{"compound": "rhombohedral AgP2BiSe6", "space_group": "R-3", "method": "PET-OMat-S+D3(BJ) (machine-learned potential)", "atomic volume [A^3/atom]": 24.9, "lab value": "volume 25.30 Å³/atom (293 K, diffraction)"}
{"compound": "orthorhombic Nb2OC", "space_group": "Imm2", "method": "r2SCAN", "atomic volume [A^3/atom]": 11.3}
{"compound": "sinoite (disilicon dinitride oxide)", "method": "PBEsol", "atomic volume [A^3/atom]": 12.0, "lab value": "volume 11.76 Å³/atom (diffraction)"}
{"compound": "monoclinic In3GaSe4", "space_group": "P2_1/m", "method": "PBE+D3(BJ)", "atomic volume [A^3/atom]": 28.2}
{"compound": "orthorhombic Ag5PS4I2", "space_group": "Amm2", "method": "PET-MAD-S 1.6 (machine-learned potential)", "atomic volume [A^3/atom]": 24.1}
{"compound": "WCoAl", "space_group": "P3112", "method": "EAM (force field)", "atomic volume [A^3/atom]": 15.1}
{"compound": "ScAlO3", "space_group": "R3c", "method": "PBE", "atomic volume [A^3/atom]": 10.0, "lab value": "ScAlO3 (Pnma): volume 9.30 Å³/atom (283 K, diffraction)"}
{"compound": "monoclinic AlBP2", "space_group": "C2/m", "method": "PBEsol", "atomic volume [A^3/atom]": 15.6}